{"formula": "orthorhombic HfNb6C2N5", "sg": "Imm2", "case": "at 4 gigapascals", "xc": "DFT (PBEsol)", "density of states within about 0.4 eV of the Fermi level [states/eV per atom]": 0.410}
{"formula": "Hf2Al2C3", "sg": "C2/m", "xc": "DFT (PBEsol)", "density of states within about 0.2 eV of the Fermi level [states/eV per atom]": 0.289}
{"formula": "hexagonal UFeAl", "sg": "P-62m", "xc": "r2SCAN meta-GGA", "remark": "doubtful", "energy of formation [eV/atom]": -0.1, "expt.": "formation enthalpy = -74.1 kJ/mol (high-temperature calorimetry)"}
{"formula": "cubic WMnFeZn", "sg": "F-43m", "case": "lattice fixed to that of WMnFeAl", "xc": "DFT (PBEsol)", "elastic Debye temperature [K]": 439.6}
{"formula": "monoclinic CuPtCo2O4", "sg": "P2/m", "xc": "r2SCAN meta-GGA", "lattice constant a [Å]": 4.889, "lattice constant b [Å]": 2.806, "lattice constant c [Å]": 6.077, "density [g/cm³]": 9.111, "mean distance to the nearest neighbour [Å]": 1.905, "β of the conventional cell [°]": 105.7}
{"formula": "tetragonal Al3Sc2In2N7", "sg": "I4/mmm", "xc": "LAK", "calculated smallest direct gap [eV]": 1.400}
{"formula": "Co2NiPt2", "sg": "R3m", "case": "on the lattice of Co2NiAl2", "xc": "r2SCAN meta-GGA", "net moment [μB/atom]": 1.1}
{"formula": "Pb4CdS3Se2", "sg": "I4/mmm", "case": "+2.4% uniaxial strain along [001]", "xc": "HSE06 hybrid DFT", "calculated smallest direct gap [eV]": 1.137, "energy relative to the unstrained cell [meV/atom]": 2.860, "uniaxial stress, positive in tension [GPa]": 1.285}
{"formula": "B20 MnSi", "sg": "P213", "case": "+0.5% uniaxial strain along [001]", "xc": "PBEsol+DMFT", "largest lasting moment of a d shell in the paramagnet [μB]": 0.657, "largest instantaneous moment of a d shell [μB]": 1.958, "mass enhancement of the quasiparticles": 1.813}
{"formula": "monoclinic Nb2WSiGe5", "sg": "C2", "xc": "LAK", "density of states within about 0.2 eV of the Fermi level [states/eV per atom]": 0.293}
{"formula": "tetragonal RbTl2TaSe4", "sg": "I-42m", "xc": "PET-OMat-S (machine-learned potential)", "energy of formation [eV/atom]": -0.8}
{"formula": "hexagonal Pd6Ge2Si", "sg": "P-62m", "xc": "PET-OMat-S (machine-learned potential)", "volume [Å³/atom]": 15}
{"formula": "tetragonal Ti3Ni4", "sg": "I4/mmm", "xc": "BEEF-vdW", "density of states within about 0.2 eV of the Fermi level [states/eV per atom]": 1.127}
{"formula": "trigonal ordered In0.875Ga0.125P0.625As0.375", "sg": "P3m1", "xc": "DFT (PBEsol)", "energy of formation [eV/atom]": -0.2}
{"formula": "skippenite (Bi2Se2Te)", "sg": "R-3m", "case": "+4.5% equibiaxial strain in (11-20)", "xc": "rev-vdW-DF2", "volume [Å³/atom]": 33, "expt.": "unstrained Bi2Se2Te (R-3m): volume = 29.43 Å³/atom (diffraction)"}
{"formula": "Ag7Ga", "sg": "Fmmm", "xc": "OFR2", "energy of formation [eV/atom]": 0.0}
{"formula": "monoclinic Sr2LuBiO6", "sg": "C2/m", "case": "-0.8% equibiaxial strain in (010)", "xc": "DFT (PBEsol)", "volume [Å³/atom]": 14}
{"formula": "triclinic MgPb3TeS2Se", "sg": "P1", "xc": "vdW-DF-cx", "hole mass (harmonic mean over directions) [m_e]": 0.295}
{"formula": "monoclinic PbH4O2Br2", "sg": "C2/m", "xc": "DFT-LDA", "remark": "doubtful: it includes the strain energy of another functional's geometry", "energy of formation [eV/atom]": -1.2}
{"formula": "orthorhombic MnFeCo2Ni4", "sg": "Pmm2", "xc": "optPBE-vdW", "remark": "doubtful: it includes the strain energy of another functional's geometry", "energy of formation [eV/atom]": 0.0}
{"formula": "monoclinic Sc6CN2", "sg": "C2/m", "xc": "MACE-MPA-0 (machine-learned potential)", "volume [Å³/atom]": 17}
{"formula": "monoclinic LiYI4", "sg": "P2/m", "xc": "HSE06+D3", "calculated band gap [eV]": 3.2}
{"formula": "HfWN2", "sg": "P-6", "case": "-1.6% biaxial strain in the (10-10) plane", "xc": "r2SCAN meta-GGA", "density of states within about 0.4 eV of the Fermi level [states/eV per atom]": 0.146, "energy relative to the unstrained cell [meV/atom]": 11.68, "mean in-plane stress, positive in tension [GPa]": -10.22}
{"formula": "MoFe7", "sg": "P-6m2", "xc": "v2-sregTM", "remark": "doubtful", "density of states within about 0.2 eV of the Fermi level [states/eV per atom]": 0.890, "spin polarisation near the Fermi level [%]": -34.00, "largest spin moment on one atom [μB]": 2.067}
{"formula": "orthorhombic Au2Cu2SnBi", "sg": "Cmmm", "xc": "r2SCAN meta-GGA", "calculated band gap [eV]": 0.0}
{"formula": "rhombohedral ordered GeS0.25Te0.75", "sg": "R3m", "case": "+1% equibiaxial strain in (0001), other strain components zero", "xc": "OFR2", "energy relative to the unstrained cell [meV/atom]": 0.866, "mean in-plane stress, positive in tension [GPa]": 0.999}
{"formula": "hexagonal Ni6ZnPb", "sg": "P-6m2", "xc": "RPA@PBEsol", "remark": "doubtful: it includes the strain energy of another functional's geometry", "energy of formation [eV/atom]": 0.0}
{"formula": "monoclinic In4SiS4", "sg": "Cc", "case": "under uniaxial strain of -2% in the [010] direction", "xc": "GW (G0W0 from PBEsol)", "calculated smallest direct gap [eV]": 0.913}
{"formula": "cubic Zn6NSbBi2", "sg": "Fm-3m", "xc": "DFT-LDA", "remark": "doubtful", "density of states within about 0.2 eV of the Fermi level [states/eV per atom]": 0.476}
{"formula": "rhombohedral ordered Cd0.75Zn0.25S", "sg": "R-3m", "xc": "r2SCAN meta-GGA", "volume [Å³/atom]": 19}
{"formula": "rhombohedral Si5CSn4", "sg": "R3m", "case": "-1% equibiaxial strain in (11-20)", "xc": "DFT (PBEsol)", "calculated band gap [eV]": 0.0}
{"formula": "rhombohedral Sr2MnGa2O6", "sg": "R-3m", "case": "at 5 gigapascals", "xc": "HSE06 hybrid DFT", "largest spin moment on one atom [μB]": 3.126}